Simulation summary

[GW (G0W0 from PBE)] HfZrSnO6 in P3m1: calculated direct band gap = 4.237 eV
[PBE0] LaScSi2O7 in C2: calculated direct band gap = 7.493 eV
[DFT (PBEsol)] ZnS in P63mc, +1.5% uniaxial strain along [0001]: calculated direct band gap = 2.018 eV; vs lab value: unstrained ZnS (sphalerite, F-43m): band gap = 3.6 eV
[DFT (PBE)] Cd2PI in P3m1: calculated direct band gap = 0.149 eV
[DFT (PBEsol)] HfZr2GeO8 in C222: calculated direct band gap = 3.719 eV
[DFT-LDA] GaAs in R-3m, on the lattice of GaP (remark: doubtful: the gap is so narrow that the bands may be crossed or inverted): calculated direct band gap = 0.986 eV; vs lab value: unstrained GaAs (zincblende, F-43m): band gap = 1.42 eV (297 K, earlier measurement quoted from literature)
[HSE06 hybrid DFT] GeSn5N8 in Pm: calculated direct band gap = 1.321 eV
[DFT (PBE)] WS2, 2D sheet: calculated direct band gap = 1.812 eV
[DFT-LDA] ScN in P63/mmc, -1.5% biaxial strain in the (0001) plane: calculated direct band gap = 0.915 eV; vs lab value: unstrained ScN (rock-salt, Fm-3m): smallest direct gap = 2.1 eV
[DFT (PBE)] InGa2Al3P6 in Pm, +1.5% biaxial strain in the (010) plane: calculated direct band gap = 1.447 eV
[r²SCAN+D3(BJ)] SiC in P63/mmc: calculated direct band gap = 1.809 eV; vs lab value: SiC (3C, F-43m): smallest direct gap = 6.0 eV (298 K)
[DFT-LDA] Sn2Pt2S7Se in P3m1, -0.75% biaxial strain in the (0001) plane: calculated direct band gap = 1.235 eV
[DFT (PBE)] La2O3 in R-3c: calculated direct band gap = 4.052 eV; vs lab value: La2O3 (C-form, Ia-3): optical gap = 5.6 eV (film, onset of strong absorption, UV absorption edge)
[GW (G0W0 from PBE)] Si2GeO6 in C2: calculated direct band gap = 8.056 eV
[PBE0] Cu2GaAlO4 in P-3m1, +3% biaxial strain in the (0001) plane: calculated direct band gap = 4.636 eV
[HSE06 hybrid DFT] LaLuO3 in P3m1, on the lattice of LaGdO3: calculated direct band gap = 5.850 eV; vs lab value: LaLuO3 (Pnma): optical gap = 5.6 eV (at an unstated temperature, on a single crystal)